Task: estimate the PBE+D3(BJ) result for SnSiO4 (space group P2).
Answer: volume 14.8 Å³/atom

Q: What does LDA give for the vanadium tin sulfide VSnS4 (space group P3m1)?
A: The magnetic moment is 0.17 μB/atom.

Task: estimate the MS2 result for face-centered cubic ruthenium.
Answer: volume 13.3 Å³/atom
As measured, Ru (P63/mmc) has a volume of 13.55 Å³/atom (diffraction).

Q: What does SevenNet-l3i5+D3(BJ) (machine-learned potential) give for Ca2O6SiTi (space group P4/mmm) (+0.5% axial strain in the [110] direction)?
A: The volume is 10.4 Å³/atom.
In experiments on unstrained Ca2O6SiTi (Fm-3m), the volume is 10.17 Å³/atom (diffraction).

Task: estimate the PBEsol result for BrGeI2Rb (space group Cm) (+3.6% axial strain in the [001] direction).
Answer: volume 40.0 Å³/atom

Q: What does LDA give for the indium aluminum nitride InAlN2 (space group P3m1) (fixed GaAlN2 cell)?
A: The mean distance to the nearest neighbour is 1.861 Å and the mean distance from the In site to its 4 nearest neighbours is 1.990 Å.

Q: What does HSE06@PBE give for montroydite (mercuric oxide)?
A: The calculated band gap is 2.17 eV.
In experiments on HgO (Pnma), the band gap is 2.2 eV (at an unstated temperature).

Task: estimate the PET-MAD-S 1.6 (machine-learned potential) result for the platinum palladium silicide PtPdSi2 (space group Pmn21) (-1.5% axial strain in the [010] direction).
Answer: energy relative to the unstrained cell 1.839 meV/atom and uniaxial stress, positive in tension -2.590 GPa

Q: What does PBE give for intermetallic Au2HgPb (space group P-6m2) (P = 0.5 GPa)?
A: The volume is 24.2 Å³/atom.

Task: estimate the PBE result for the neodymium aluminum silicide NdAlSi (space group I41md) ((001) biaxial strain, ε = +1.5%).
Answer: volume 22.5 Å³/atom

Task: estimate the LDA result for As2In3Sb (space group P1) ((010) biaxial strain, ε = +0.75%).
Answer: volume 29.9 Å³/atom

Task: estimate the PBE result for Pb4HgSnTe6 (space group P-3m1).
Answer: volume 33.9 Å³/atom

Task: estimate the PBEsol result for K6O7Si2 (space group P21/c) (+1.6% axial strain in the [010] direction) (remark: doubtful).
Answer: hole mass (harmonic mean over directions) 7.717 m_e

Q: What does WC give for cubic niobium nitride (fixed ZrN cell)?
A: The density of states within about 0.2 eV of the Fermi level is 0.573 states/eV per atom.

Q: What does PBE give for the strontium nickel arsenide SrNi2As2 (space group I4/mmm)?
A: The density of states within about 0.2 eV of the Fermi level is 0.638 states/eV per atom.

Q: What does PBE give for CSi5 (space group P31m) (remark: without LO-TO splitting)?
A: The highest zone-center phonon is 692 cm-1.